DFT results

1. CsTlF2 [Amm2], on the lattice of RbTlF2: DD-r²SCANH calculated bandgap 5.5 eV
2. I2Br [C2], -0.5% uniaxial strain along [100]: SOGGA calculated bandgap 1.1 eV
3. HfTiGe2O8 [Imm2], biaxial ε∥ = -0.75%, (001) plane: HSE06 calculated bandgap 3.5 eV
4. AgMnI4 [C2]: HSE06 (remark: not the ground state) calculated bandgap 0.0 eV
5. Ti6O [P-31m], +1% uniaxial strain along [0001]: GGA-PBEsol calculated bandgap 0.0 eV
6. zirconium(IV) selenide (ZrSe2), nanosheet: HSE06 calculated bandgap 1.3 eV
7. SrYF5 [P4/mmm], on the lattice of SrLaF5: GW (G0W0@PBEsol) calculated bandgap 9.0 eV
8. ZnSnSCl2 [Cmcm], -1.6% uniaxial strain along [001]: LDA calculated bandgap 2.1 eV
9. strontium orthoplumbate (Sr2PbO4) [I4/mmm]: B3PW91 calculated bandgap 2.9 eV [experiment: Sr2PbO4 (Pbam): optical gap = 1.75 eV (roughly, at room temperature, by diffuse reflectance, on a powder)]
10. Sb4S3 [R-3m]: rev-vdW-DF2 calculated bandgap 0.0 eV
11. MnCr3Pt12 [Im-3m]: optB88-vdW calculated bandgap 0.0 eV
12. InBi4Se7 [P-3m1], biaxial ε∥ = -1%, (0001) plane: rVV10 calculated bandgap 0.0 eV